With PBEsol, we obtain for Si2N2O in Cmc21 (+1% uniaxial strain along [010]) a calculated minimum direct energy gap of 4.912 eV.

With PBEsol, we obtain for germanium carbide in R-3m, rhombohedral (+3% axial strain in the [1-100] direction) a c lattice constant of 16.36 Å, a mass per unit volume of 5.571 g/cc, an average nearest-neighbour interatomic distance of 1.784 Å, a d_min(Ge–first shell) of 2.012 Å, a maximum distance from Ge to its first-shell neighbors of 2.038 Å and an average transverse strain of -0.374 %.

With r²SCAN, we obtain for D022 vanadium trialuminide in I4/mmm, tetragonal (+1.5% axial strain in the [110] direction) a mean atomic volume of 14.6 Å³/atom.

With r²SCAN, we obtain for ZrHfCSi in P4/mmm, tetragonal a bulk modulus K of 157 GPa.

With PBEsol, we obtain for IrNb in P4/mmm, tetragonal a stiffness matrix element C13 of 214.6 GPa, a stiffness matrix element C33 of 465.5 GPa, a stiffness matrix element C44 of 146.2 GPa, a Poisson's ratio (Hill) of 0.323, an aggregate compressional wave velocity V_P of 5.354 km s⁻¹ and a transverse acoustic velocity v_T in polycrystalline form of 2.739 km s⁻¹.

With PBEsol, we obtain for H-phase AlTi₂C (pressurized to 15 GPa) a N(E) within ~0.2 eV of E_F of 0.337 states/eV per atom.

With PBEsol, we obtain for tin(IV) oxide in I-42d, tetragonal a stiffness matrix element C33 of 12.33 GPa, a stiffness matrix element C44 of 4.42 GPa, a Poisson's ratio (Hill) of 0.317, an aggregate compressional wave velocity V_P of 2.309 km s⁻¹, a transverse acoustic velocity v_T in polycrystalline form of 1.194 km s⁻¹ and an elastic-constant Debye temperature T_D of 142.3 K. In experiments on SnO2 (P42/mnm), the Poisson's ratio is 0.291 (polycrystal, 293 K) and the transverse speed of sound is 3.81 km/s. In experiments on SnO2 (rutile, P42/mnm), the longitudinal speed of sound is 7.062 km/s (298 K, Hill average from single-crystal constants, ultrasonic pulse) and the Debye temperature is 563 K.

Calculations on c-boron monophosphide (+1% [111] uniaxial strain, lateral dimensions fixed) with PBE+D3(BJ) yield a strain energy E_s of 1.459 meV/atom and a σ (uniaxial, tension positive) of 4.201 GPa.

Calculations on C in Fd-3m with PBEsol yield a unit cell dimension a of 3.551 Å, a mass per unit volume of 3.563 g/cc, an average nearest-neighbour interatomic distance of 1.538 Å, a d_min(C–first shell) of 1.538 Å and a maximum distance from C to its first-shell neighbors of 1.538 Å. When it is measured, a = 3.567 Å (diamond, natural diamond) and the density is 3.52 g/cm³ (diamond, natural).

With r²SCAN, we obtain for AlGa₂P₃ in P3m1, trigonal a harmonic average of the effective mass of holes over crystal directions of 0.262 m_0.

With PET-OMAD-S (machine-learned potential), we obtain for Lu in P63/mmc (at 1 GPa) a stiffness matrix element C44 of 22.54 GPa, a Poisson's ratio (Hill) of 0.269, an aggregate compressional wave velocity V_P of 2.839 km s⁻¹, a transverse acoustic velocity v_T in polycrystalline form of 1.595 km s⁻¹ and an elastic-constant Debye temperature T_D of 177.3 K. Experiment gives Lu (P63/mmc) at ambient pressure a C44 of 26.8 GPa (single crystal), a Poisson's ratio of 0.261 (polycrystal, 295 K), a longitudinal speed of sound of 2.765 km/s (293 K) and a transverse speed of sound of 1.574 km/s (293 K). Experiment gives Lu (hcp, P63/mmc) at ambient pressure a Debye temperature of 185 K.

With GFN1-xTB (tight binding), we obtain for alpha-titanium (remark: without LO-TO splitting) a highest Γ-point phonon frequency of 305 cm⁻¹.

Calculations on β-tin elemental silicon with GFN1-xTB (tight binding) yield a mean atomic volume of 16.8 Å³/atom. As measured, Si (Fd-3m) has a volume of 20.02 Å³/atom (diffraction).

With mBJ, we obtain for ordered InSb₀.₅P₀.₅ in P-4m2, tetragonal a calculated electronic band gap of 0.48 eV.

With PBEsol, we obtain for BiFeV in F-43m, cubic (remark: without LO-TO splitting) a highest Γ-point phonon frequency of 255 cm⁻¹.

With PBE, we obtain for GaRu₂Ti in P4/mmm, tetragonal a N(E) within ~0.2 eV of E_F of 0.632 states/eV per atom and an average Fermi velocity of 3.833 10⁵ m/s.

Calculations on ZnPbS₂ in P-4m2, tetragonal with PET-OMAD-S (machine-learned potential) yield a mean atomic volume of 25.8 Å³/atom.

With PBEsol, we obtain for RuWTa₂ in P4/mmm, tetragonal a stiffness matrix element C33 of 452.5 GPa, a stiffness matrix element C44 of 97.78 GPa, a Drude plasma energy ħω_p averaged over directions of 4.257 eV, an ab-plane unscreened plasma frequency of 4.356 eV, an unscreened plasma frequency along c of 4.051 eV and a bulk resistivity × MFP, directional mean of 15.86 10⁻¹⁶ Ω m².

Calculations on α-Zr in P63/mmc (at 6 GPa) with r²SCAN (remark: without LO-TO splitting) yield a highest Γ-point phonon frequency of 171 cm⁻¹.

With r²SCAN, we obtain for A15 V3Pt in Pm-3n a min. optical phonon freq. at Γ (imag. as negative) of 95.67 cm⁻¹.

Calculations on Ag₂Na in Fd-3m, cubic (+1.5% biaxial strain parallel to (001)) with MACE-MPA-0 (machine-learned potential) yield a mean atomic volume of 22.3 Å³/atom. Experimentally, unstrained Ag2Na (Fd-3m) has a volume of 20.72 Å³/atom (diffraction).

With PBEsol, we obtain for RbBr in Fm-3m (on the lattice of RbCl) a calculated minimum direct energy gap of 4.553 eV. In the lab, unstrained RbBr (Fm-3m) shows a band gap of 7.2 eV.

Calculations on MoVTaP₃ in P3m1, trigonal (in the TaNbMoP₃ lattice) with PBEsol yield a 300 K lattice-scattering resistivity in the basal plane of 26.10 μΩ cm, a ρ_c (phonon-limited, 300 K) of 32.60 μΩ cm, an EPC constant λ of 0.254 and a conduction-electron mean free path at 300 K of 7.349 nm.

With PBEsol, we obtain for wurtzite ZnS in P63mc (+0.75% biaxial strain in the (0001) plane) a mean atomic volume of 19.4 Å³/atom. Experimentally, unstrained ZnS (P63mc) has a volume of 19.81 Å³/atom (diffraction).